First-principles data

[PBE] Ta2Fe [Fddd]: compression modulus = 214 GPa
[r2SCAN] Cu3Cr3S4I4 [R3m] (remark: the magnetic order is undecided): magnetic moment per atom = 0.6 μB per atom
[r2SCANh] SbO2F [Cc]: calculated minimum direct band gap = 3.21 eV, calculated SOC-corrected band gap = 3.16 eV, mass per unit volume = 5.78 g/cm3
[r2SCAN+rVV10] TlIrSe2 [R-3m]: mass per unit volume = 10.15 g/cm3, decomposition energy (negative if stable) = 62 meV per atom, cohesive energy per atom = 4.18 eV/atom, electronic DOS g(E_F) = 0.18 per eV per atom
[HSE06] Lu2HfO4F2 [P-3m1, trigonal]: enthalpy of formation = -3.8 eV/atom
[r2SCAN+D4] Zn2TeCl2 [P212121, orthorhombic]: enthalpy of formation = -1.0 eV/atom
[r2SCAN] Gd2LuAu2 [P4/mbm, tetragonal] (remark: the magnetic order is undecided): site magnetic moment (max.) = 7.25 μB, net magnetization = 1.48 T, modulus of the electron spin polarization P(E_F) = 23 %, E(lowest non-FM order) − E(FM) = 1 meV per magnetic atom
[HSE06] CaMg(CO3)2 [R32]: cell volume per atom = 11 Å³/atom [expt.: CaMg(CO3)2 (R-3): volume 10.67 Å³/atom (297 K, diffraction)]
[r2SCAN+D4] C6H2O2NBr3 [C2/c, monoclinic]: mass per unit volume = 2.70 g/cm3, decomposition energy (negative if stable) = 484 meV per atom
[HSE06] LiBa4Sb3O12 [Im-3m, cubic]: calculated bandgap energy = 3.5 eV
[r2SCAN] Na3(HSO4)(SO4)·2H2O [P1, triclinic]: cell volume per atom = 11 Å³/atom
[r2SCAN+U+rVV10] VTcF6 [R-3]: mass per unit volume = 4.31 g/cm3, decomposition energy (negative if stable) = -5 meV per atom
[HSE06] NaLaS4 [C2]: calculated bandgap energy = 2.5 eV
[r2SCAN+U] Cr2VO5 [C2/c]: cell volume per atom = 10 Å³/atom
[r2SCAN] BaCo4O8 [C2/m]: cell volume per atom = 10 Å³/atom
[PBE] Ta3GeC [Cmcm, orthorhombic]: cell volume per atom = 15 Å³/atom
[r2SCAN+rVV10 fit to orders, Monte Carlo] Na3Fe5O8 [P-4, tetragonal], transition: Curie: Curie temperature T_C by total-energy mapping = 631 K
[r2SCAN] vanadium monoxide [C2/m, monoclinic]: mass per unit volume = 5.71 g/cm3, cohesive energy per atom = 5.97 eV/atom [expt.: VO (Fm-3m): density 5.758 g/cm³, cohesive energy 1195 kJ/mol (heats of formation)]
[HSE06] LaLuSe3 [Cmcm, orthorhombic]: calculated minimum direct band gap = 1.68 eV
[r2SCAN+rVV10] Ba2MnI2F4 [I4/mmm, tetragonal]: magnetic moment per atom = 0.0 μB per atom
[r2SCAN] ferric hydroxide [R3c, rhombohedral]: maximum altermagnetic splitting ΔE_max = 0.12 eV, E(lowest non-altermagnetic order) − E(lowest altermagnetic order) = 67.4 meV per magnetic atom
[r2SCAN+rVV10] NaSnC3 [P-3m1, trigonal]: mass per unit volume = 3.50 g/cm3, decomposition energy (negative if stable) = 36 meV per atom, cohesive energy per atom = 5.62 eV/atom, electronic DOS g(E_F) = 0.14 per eV per atom
[a learned potential, which relaxed it where DFT didn't] BaInAlTe4 [I-4, tetragonal]: MLIP-relaxed volume = 35.85 Å³/atom, formation energy (MLIP relaxation, no DFT) = -0.960 eV/atom, E_hull (ML potential only, no DFT relaxation) = 58 meV per atom
[r2SCAN] perovskite TlCrO3: maximum altermagnetic splitting ΔE_max = 0.09 eV, mean altermagnetic band splitting = 0.017 eV, E(lowest non-altermagnetic order) − E(lowest altermagnetic order) = 4.7 meV per magnetic atom